With DFT-r2SCAN, we obtain for the Ni<sub>2</sub>PdTh<sub>2</sub>(201) surface [P4/mbm, #127] (nonmagnetic calculation) a surface energy σ of 1.26 J/m².

With r2SCAN+rVV10, we obtain for double perovskite Cl<sub>6</sub>Cs<sub>2</sub>NaY a formation energy from the elements of -2.54 eV atom⁻¹. Experimentally, it has a formation enthalpy of -2.5 eV/atom (ideal cryolite (elpasolite), cubic, single crystal, 298 K, solution calorimetry with thermochemical cycle).

With DFT-r2SCAN, we obtain for Ca2LaTaO6 [Pc] a magnetization M of 0.00 Bohr magnetons per atom.

With DFT-r2SCAN, we obtain for Mn<sub>2</sub>NdO<sub>7</sub>Sr<sub>2</sub> [I4/mmm, #139] a shear modulus of elasticity of 90 GPa and a Young modulus of 228 GPa.

With DFT-HSE06, we obtain for Cd<sub>2</sub>MnTe<sub>3</sub> [P3m1, #156] a calculated lowest direct bandgap of 2.00 eV and a calculated band-gap energy (incl. SOC) of 1.81 eV.

With r2SCAN+DMFT at 600 K with a fixed double counting, we obtain for Co<sub>3</sub>Ga<sub>2</sub>Sn<sub>2</sub> [Immm, #71] (double counting: fixed, bands: r2scan, kelvin: 600) a proportion of states on the magnetic ions at the poorer edge of the DMFT band gap, defined as 0 if the gap is absent or set by a broad band of 0.00 %.

Calculations on MgIn2N2 [R-3m] with DFT-HSE06 yield a calculated VBM–CBM gap of 1.05 eV.

Calculations on the (100) surface of CaPbSe2 [P4/mmm] with r2SCAN+rVV10 yield a surface energy σ of 0.62 J/m².